Simulation summary

We ran r²SCAN on tetragonal BaLa2O5Zn (I4/mcm) (on the r2SCAN+D4 structure) and found that its electronic permittivity is 4.46. We ran vdW-DF2 on monoclinic gallium sesquisulfide and found that its formation energy is -0.71 eV per atom. Experimentally, Ga2S3 (Cc) has a formation enthalpy of -122.8 kcal/mol (298 K). When monoclinic EuGeKS4 (P2_1) is calculated with rev-vdW-DF2 (remark: the same as without the splitting, since it is a metal in rev-vdW-DF2), the highest phonon at Γ with LO-TO splitting is 393 cm⁻¹. When inyoite (CaB3O3(OH)5·4H2O) is calculated with MS2, the bulk modulus is 28 GPa. We ran vdW-DF2 on B2 caesium chloride and found that its volume is 37.4 Å³ per atom. Measurements on it find a volume of 35.04 Å³/atom (diffraction). We ran BEEF-vdW on orthorhombic silver(I) sulfate (Fddd) and found that its lattice constant a is 5.830 Å, its lattice constant b is 11.278 Å and its lattice constant c is 12.732 Å. When it is measured, a = 5.796, b = 10.224, c = 12.667 Å (diffraction, on the paper's own axes). When cubic disodium tungstate is calculated with GGA-PBE, the static dielectric constant is 6.4. As measured, it has a static permittivity of 5.7 (ceramic, microwave frequency, cold sintered, optimized sintering and heat treatment). We ran MS2 on alabandite (manganese monosulfide) (remark: in its own antiferromagnetic order) and found that its net magnetic moment is 0.00 μB per atom. We ran RPBE on zinc-blende cuprous chloride and found that its static dielectric constant is 12.2. As measured, it has a static permittivity of 7.5 (zincblende, clamped). When CsCl-type CdTm is calculated with rVV10, the bulk modulus is 62 GPa. We ran B3LYP on orthorhombic NaO6ScSe2 (Pnma) (on the r2SCAN structure) and found that its theoretical least direct gap is 5.81 eV. Experiment gives it an optical gap of 5.5 eV (298 K, UV-vis diffuse reflectance). When tetragonal cadmium telluromolybdate (CdMoTeO6) (P-42_1m) is calculated with r2SCAN+rVV10, the volume is 13.8 Å³ per atom. As measured, CdMoTeO6 (P-421m) has a volume of 14.07 Å³/atom (293 K, diffraction). We ran OFR2 on cattierite (cobalt disulphide) and found that its elastic constant C33 is 221 GPa, its elastic constant C44 is 77.6 GPa and its elastic constant C66 is 77.6 GPa. We ran GGA-PBEsol on cubic BZO (Pm-3m) and found that its formation energy is -3.39 eV per atom. Measurements on it find a formation enthalpy of -1779 kJ/mol, or -3.688 eV/atom (cubic perovskite, powder, 298.15 K, bomb calorimetry). When rock-salt sodium fluoride is calculated with r2SCAN+rVV10, the lattice constant a is 4.571 Å. In the lab, it shows a = 4.62 Å (cubic). We ran CAM-B3LYP on monoclinic tin hypothiodiphosphate (Sn2P2S6) (Pc) (on the r2SCAN structure) and found that its theoretical least direct gap is 5.59 eV. We ran GGA-PBEsol on BaTe4O9 (C2/c) and found that its lattice constant a is 19.635 Å, its lattice constant b is 4.469 Å, its lattice constant c is 22.982 Å and its cell angle β is 111.93 degrees. We ran HISS on orthorhombic iron ditelluride (on the r2SCAN structure) and found that its theoretical band gap is 1.34 eV. In experiments on it, the band gap is 0.35 eV (electrical transport). When Sr2Bi2O5 (Pnma) (on the r2SCAN structure) is calculated with TASK, the theoretical band gap is 3.46 eV. We ran RPBE on corundum-type vanadium trioxide and found that its volume is 10.2 Å³ per atom. Experimentally, V2O3 (R-3c) has a volume of 9.91 Å³/atom (diffraction). We ran rev-vdW-DF2 on rutile GeO2 (P42/mnm) and found that its lattice constant a is 4.448 Å and its lattice constant c is 2.899 Å. As measured, GeO2 (P42/mnm) has a = 4.4, c = 2.87 Å (C4 (rutile) type). We ran RPBE on Gd5Si3 (P63/mcm) and found that its volume is 26.3 Å³ per atom. Measurements on it find a volume of 25.19 Å³/atom (diffraction). When CrGe2LiO6 pyroxene is calculated with LDA, the isotropic shear modulus is 58.1 GPa, the isotropic Young's modulus is 149 GPa, the isotropic Poisson's ratio is 0.286, the elastic constant C11 is 206 GPa, the elastic constant C12 is 96.5 GPa and the elastic constant C13 is 82.9 GPa. When monoclinic CeP2S7Tl2 (P2_1/c) is calculated with GGA-PBEsol, the spin moment of Ce is 0.91 μB.